RuCu3Al6 in P3m1, neutral copper self-interstitial, 40-atom host supercell
functional: DFT-PBEsol
density of states within about 0.4 eV of the Fermi level: 0.207 states/eV per atom

Bi2AsS(11-20) surface in R-3m, slab thickness = 4.0 Å
functional: TM
remark: doubtful: it includes the strain energy of another functional's geometry
surface energy: 0.34 J/m²

Ti3Ru2Sn3 in P-62m, neutral antisite ruthenium on the titanium sublattice, 24-atom host supercell
functional: DFT (r2SCAN)
density of states within about 0.4 eV of the Fermi level: 0.581 states/eV per atom

PtNiCu2Al6 in P3m1, neutral missing copper atom (next to 8 Al and 3 Pt), pure-element reservoirs, 30-atom supercell
functional: DFT (LDA)
remark: doubtful: it includes the strain energy of another functional's geometry
formation energy: 0.82 eV

Mg2Ir3Zn6 in C2/m, (100) surface, 8.6 Å film
functional: DFT (r2SCAN)
mean distance to the nearest neighbour: 2.570 Å
distance between the film's outermost nuclei: 7.765 Å
shortest distance between two atoms: 2.503 Å

PtPd(11-20) surface in P-6m2, slab thickness = 9.5 Å
functional: HSE12
computed band gap: 0.00 eV

Eu2CN2Cl2 in C2/m
functional: DFT-PBEsol
net magnetic moment: 2.00 μB per atom

NbAgIn2 in P4/mmm
functional: r²SCAN+D3(BJ)
density of states within about 0.4 eV of the Fermi level: 0.311 states/eV per atom

Ir2CoAl4(0001) surface in R-3m, slab thickness = 19.9 Å
functional: optB86b-vdW
density of states within about 0.2 eV of the Fermi level: 0.514 states/eV per atom

KBaSb in P63/mmc, Rb substituting for Ba, 1 in 12
functional: DFT (r2SCAN)
lattice constant a: 6.048 Å
lattice constant c: 7.446 Å
mean distance from the doped site to its 11 nearest neighbours: 3.770 Å
change in volume per atom: 0.519 %

Ti6Co7 in R-3m, (10-11) surface, 8.1 Å film
functional: DFT-PBEsol
density of states within about 0.2 eV of the Fermi level: 1.443 states/eV per atom
largest spin moment on one atom: 0.000 μB

silver aluminate (AgAlO2) in P63/mmc, substitutional rhenium on the aluminum site, sublattice concentration 1/8
functional: optB86b-vdW
remark: doubtful: the moment doesn't fit the electron count, so bands are partly filled on this k-mesh
net spin moment of the cell: 2.419 μB
largest spin moment on one atom: 2.046 μB

TiSiSb(100) surface in P4/nmm, slab thickness = 10.8 Å
functional: vdW-DF-cx
remark: doubtful: it includes the strain energy of another functional's geometry
surface energy: 1.74 J/m²

PtFeO2, (11-20)-oriented slab, film thickness ~8 Å, plane indexed on the ordered lattice
functional: HSE03
computed band gap: 0.00 eV

HgZn2S3(11-20) surface in P3m1, slab thickness = 5.8 Å
functional: DFT (LDA)
computed smallest direct gap: 2.071 eV

CrNiGe in Cmcm, neutral antisite germanium on the chromium sublattice, pure-element reservoirs, 24-atom supercell
functional: DFT (r2SCAN)
remark: doubtful: it includes the strain energy of another functional's geometry
formation energy: 1.92 eV

Sr2PtZn(010) surface in P21/m, slab thickness = 8.8 Å
functional: HSE12
density of states within about 0.2 eV of the Fermi level: 0.306 states/eV per atom

AgPbSeF(101) surface in P4/nmm, slab thickness = 11.2 Å
functional: PET-MAD-S 1.6 (machine-learned potential)
surface energy: 0.51 J/m²

Hf4Zr4MoW3Ir4 in P-43m
functional: DFT (LDA)
formation energy: -0.46 eV per atom

Zn6S5Te(100) surface in C2, slab thickness = 17.4 Å
functional: HISS
electron affinity: 3.28 eV

stannite-type Cu2HgSnS4, substitutional germanium on the copper site, sublattice concentration 1/8
functional: hybrid DFT (HSE06)
computed widest gap near the Fermi level: 0.583 eV
computed gap between filled and empty levels: 0.000 eV
measured: undoped Cu2HgSnS4 (I-42m): band gap = 0.83 eV (powder, UV/Vis/NIR diffuse reflectance)

AlB2-type tantalum diboride(10-11) surface in P6/mmm, slab thickness = 4.1 Å
functional: HISS
computed band gap: 0.00 eV
measured: bulk TaB2 (P6/mmm): band gap = 0 eV (metallic, no gap)

Sr2Au4AgZn3 in P-4m2, neutral Au vacancy (site 3 of 3), 30-atom cell
functional: DFT (r2SCAN)
mean outward shift of the defect site's first shell of neighbours: -0.528 Å
largest shift of a host atom: 0.975 Å

ordered YSe0.75S0.25 in Pm-3m, substitutional titanium on the yttrium site (next to 6 Se), sublattice concentration 1/16
functional: PET-MAD-S 1.6 (machine-learned potential)
substitution energy: 2.11 eV